Calculated properties

CdZnS2 (#156), ε_[1-100] = -2.4%, uniaxial by PBEsol → energy relative to the unstrained cell 2.608 meV/atom, uniaxial stress, positive in tension -1.497 GPa
orthorhombic silicon(IV) selenide (#72), under biaxial strain of +3% in the (100) plane by r²SCAN+D3(BJ) → hole mass (harmonic mean over directions) 1.301 m_e, energy relative to the unstrained cell 8.816 meV/atom, mean in-plane stress, positive in tension 1.665 GPa
In2GaAl2Sb5 (#8) by PBE → formation energy -0.14 eV per atom
TlCrVO5 (#31) by PBE+U → volume 18.4 Å³ per atom
Ta3NbO10 (#38) by PBE → mean electron effective mass 0.88 electron masses
wurtzite InN (P63mc) by AM05 (remark: doubtful) → shear modulus (Hill average) 54.58 GPa, Young's modulus (Hill average) 144.0 GPa, elastic constant C11 212.9 GPa, elastic constant C12 103.5 GPa, elastic constant C13 85.14 GPa, elastic constant C33 219.8 GPa [measured: C12 104 GPa (298 K); InN (P63mc): C11 225 GPa (film, grazing-incidence inelastic x-ray scattering), C13 108 GPa (film, grazing-incidence inelastic x-ray scattering), C33 265 GPa (film, grazing-incidence inelastic x-ray scattering)]
SnSi3O8 (Immm) by PBEsol → bulk modulus 256 GPa
ThOTe (P4/nmm) by SevenNet-l3i5 (machine-learned potential) → shear modulus (Hill average) 35.45 GPa, Young's modulus (Hill average) 91.35 GPa, elastic constant C11 149.2 GPa, elastic constant C12 67.10 GPa, elastic constant C13 58.32 GPa, elastic constant C33 63.32 GPa